| crystal | space group | system | method | volume [Å³/atom] | lab value |
|---|---|---|---|---|---|
| Ba₂SrPbSe₄ | P2/m, #10 | +2.25% biaxial strain in the (001) plane | PBEsol | 32.7 | - |
| CuTlSe₂ | P-4m2, #115 | - | PBEsol | 25.2 | CuTlSe2 (I-42d): volume 24.81 Å³/atom (diffraction) |
| Ni3Sn-type La₃Al | P6₃/mmc, #194 | - | r²SCAN | 30.9 | - |
| Ga₃Al₂Bi₃Sb₂ | C2, #5 | - | PBEsol | 30.6 | - |